compound	space group	system	method	result	experiment
Pb₃ZrTi₂O₉	Cm, No. 8	-	LDA	formation energy -2.67 eV per atom	-
coesite (silica)	-	-	PBEsol	atomic volume 11.7 A^3/atom	volume = 12.71 Å³/atom (diffraction)
WHfSe₂Te₂	P-6m2, No. 187	under uniaxial strain of +2% in the [11-20] direction	PBE+D3(BJ)	atomic volume 22.9 A^3/atom	-
Sn₄S₃Se₂Te₃	Pm, No. 6	under uniaxial strain of -3.6% in the [010] direction	PBE+D3(BJ)	lattice parameter a 6.776 Å; lattice parameter b 3.721 Å; cell parameter along the c axis 12.50 Å; ρ 5.859 g/cc; nearest-neighbor distance averaged over all atoms 2.724 Å; shortest center-to-vertex distance in the Te coordination polyhedron 2.901 Å	-
Pb2NI	R-3m	-	LAK	atomic volume 27.6 A^3/atom	-
fcc palladium	-	-	PBE	elastic constant C44 70.53 GPa; Poisson's ratio from the Hill-averaged bulk and shear moduli 0.371; polycrystalline longitudinal sound velocity 4.476 km s⁻¹; S-wave velocity of the polycrystalline material 2.025 km s⁻¹; Debye temperature from elastic constants 272.8 K	C44 = 71.7 GPa (at room temperature, on a single crystal), Poisson's ratio = 0.39 (fcc), longitudinal speed of sound = 4372 m/s (polycrystal, 293 K), transverse speed of sound = 1.958 km/s (298 K, quasi-isotropic), Debye temperature = 271 K (calorimetric, limit T to 0 K)
rock salt silicon carbide	-	-	LDA	DOS within ~0.2 eV of E_F 0.134 states/eV per atom; relative energy E_rel (reference: R3m structure) 642.9 meV/atom	-
marcasite-type ruthenium diarsenide	-	-	r2SCAN	electron band mass 0.76 m₀	-